compound  symmetry  case  method  remark  highest Γ-point phonon frequency [1/cm]  measured
InCoAu2Sn2  #71  -  PBEsol  without LO-TO splitting  200  -
rutile GeO2  P42/mnm  +1.6% uniaxial strain along [100], other dimensions held  PBE  without LO-TO splitting  768  unstrained GeO2 (rutile, P42/mnm): highest zone-centre phonon = 870 cm⁻¹ (single crystal, nonpolarized backscattering Raman)
ordered W0.5Mo0.5Te2  #187  -  LDA  without LO-TO splitting  295  -
BaHfPt2  #38  -  PET-OMAD-S (machine-learned potential)  without LO-TO splitting  150  -
zircon-type BiVO4  -  P = 6 GPa  PBEsol  without LO-TO splitting  893  BiVO4 (I41/amd) at ambient pressure: highest zone-centre phonon = 858 cm⁻¹ (Raman)
Fe2PtCo  Pmm2  -  PET-OMat-S (machine-learned potential)  without LO-TO splitting  256  -
Pt2NI  P-4m2  -  PBEsol  without LO-TO splitting  607  -
ZnAl2SnN4  #6  -  PET-OMat-S (machine-learned potential)  without LO-TO splitting  713  -
Ba2ZrTiO6  #123  biaxially strained by +1% in the (100) plane  rigid-ion Morse (force field)  without LO-TO splitting  910  -
Ge3Sn  C2/m  -  r2SCAN  without LO-TO splitting  274  -
SiZr2TiO8  #12  -  MACE-MPA-0 (machine-learned potential)  without LO-TO splitting  781  -
PbZnSe2  #166  -  MACE-MPA-0 (machine-learned potential)  without LO-TO splitting  152  -
AlAsO4  #82  -  vdW-DF-C09  without LO-TO splitting  834  -
delafossite CuAlO2  #166  biaxially strained by +0.8% in the (0001) plane  PBEsol  without LO-TO splitting  749  unstrained CuAlO2 (delafossite 3R, R-3m): highest zone-centre phonon = 773 cm⁻¹ (powder, 300 K, Raman spectroscopy)
SiWO5  I4mm  -  MACE-MPA-0 (machine-learned potential)  without LO-TO splitting  1000  -
cubic perovskite SrTiO3  -  -  PBEsol  without LO-TO splitting  535  highest zone-centre phonon = 544 cm⁻¹ (cubic perovskite, single crystal, 300 K, infrared ellipsometry)
SrAl2ZrO6  #155  -  SevenNet-0+D3(BJ) (machine-learned potential)  without LO-TO splitting  804  -
elpasolite Cs2LiLuCl6  -  -  PBE  without LO-TO splitting  269  -
sphalerite (ZnS)  -  -  PBE  without LO-TO splitting  260  highest zone-centre phonon = 277.5 cm⁻¹ (16 K, Raman scattering)
hcp Ti  -  -  PBEsol  without LO-TO splitting  197  -
MnCoCuPb  F-43m  -  MACE-MPA-0 (machine-learned potential)  without LO-TO splitting  167  -
CdHg6Se3Te4  #160  -  PET-OMat-S (machine-learned potential)  without LO-TO splitting  157  -
rocksalt SrTe  -  biaxially strained by -1.5% in the (001) plane  PBEsol  without LO-TO splitting  132  -
Sn2ScTaO6  #123  -  MACE-MPA-0 (machine-learned potential)  without LO-TO splitting  726  -